Computed values

Formula, Symmetry, System, Method, Remark, Result, experiment
MnGe2Se4, C2/m, -, r2SCAN+rVV10, -, modulus of elasticity in shear 18 GPa; Young's modulus 45 GPa, -
AlInNa2S4, I-4, -, r2SCAN+rVV10, -, energy cost of the most favourable interchange of two atoms of different species 0.00 eV, -
ZrNbRh6, P63/mmc, (0001) surface, RPBE, "on the ZrRh3 side of (0001), next to Rh and Zr", "dissociation barrier of adsorbed N2 (RPBE) 1.81 eV; RPBE energy barrier for dissociative chemisorption of N2(g) 1.47 eV; final-state energy E_FS for N2 dissociation (adjacent fragments, RPBE) 0.97 eV; transition-state energy E_TS for dissociative adsorption of N2 with the RPBE functional 1.473 eV", -
La5Si3, I4/mcm, -, r²SCAN, -, calculated density 5.71 g/cm^3; E_compound − E_competing phases -10 meV atom⁻¹; E_coh 4.88 eV/atom; N(E_F) 0.66 per eV per atom, density 5.828 g/cm³ (X-ray)
ZnMg2SeS2(110) surface, Cmc21, -, "HSE06, as a correction to r2SCAN+rVV10", -, "HSE06 depth of the valence band maximum below the vacuum level 6.96 eV; E_vac − E_CBM (HSE06, most stable face) 2.96 eV", -
Ag2ZnSnS4, I-4, neutral Ag vacancy, r²SCAN, -, M_tot(with vacancy) − M_tot(pristine) 0.00 μB, -
Li2Ta4O11, R-3c, -, HSE06, -, calculated minimum direct energy gap 5.18 eV, -
chalcopyrite copper gallium telluride(101) surface, -, -, r2SCAN+rVV10, -, γ_surf 0.57 J/m2, -
Dy2NiIr, P21/m, -, r²SCAN, -, mean E_vac for a set of vacancies 1.90 eV, -
Nb2Te(001) surface, C2/m, -, r²SCAN, -, adsorption energy of intact H2O (r²SCAN) -0.59 eV, -
orthorhombic silicon diarsenide, -, -, vdW-DF-cx, -, calculated density 4.40 g/cm^3; E_compound − E_competing phases -15 meV atom⁻¹, density 4.3 g/cm³
TiIr, Cmmm, -, r²SCAN, -, V/N 14.8 Å^3/atom, TiIr (P4/mmm): volume 15.21 Å³/atom (diffraction)
Sc2TiN3, P-3m1, -, r²SCAN, -, bulk elastic modulus 240 GPa, -
chalcopyrite CuBSe2(102) surface, -, -, PBEsol, -, γ_surf 0.44 J/m2, -
MnNiHo2O6 double perovskite, -, -, r2SCAN+U, -, modulus of elasticity in shear 95 GPa; Young's modulus 246 GPa, -
LiLa8Ag7O16, P-1, (11-3) surface, r²SCAN, -, γ_surf 0.57 J/m2, -
Co3Fe2Th, Cmmm, -, r²SCAN, -, net spin moment 1.50 μ_B/atom, -
GaIrTi6, Pm-3, -, r²SCAN, -, highest magnetic moment on any atom 0.44 μB; saturation magnetisation μ_0M_s 0.33 T; absolute spin polarisation at the Fermi level 16 %; energy by which FM order is favored over the best competing order 7 meV per magnetic atom, -
GaAuO2, P63/mmc, -, r²SCAN, -, V/N 12.1 Å^3/atom, -
GaZn2AgS4, I-4, -, r²SCAN, -, bulk elastic modulus 75 GPa, -
Al8Fe4Y, I4/mmm, -, r²SCAN, -, modulus of elasticity in shear 89 GPa; Young's modulus 213 GPa, -
InMg2AgSe4, Pmn21, neutral silver vacancy (V_Ag), r2SCAN+rVV10, -, M_tot(with vacancy) − M_tot(pristine) 0.00 μB, -
GeSCl2, Pnna, -, r2SCAN+rVV10, -, bulk elastic modulus 7 GPa, -
InCd2Pt, P42/mnm, -, r2SCAN+rVV10, -, bulk elastic modulus 87 GPa, -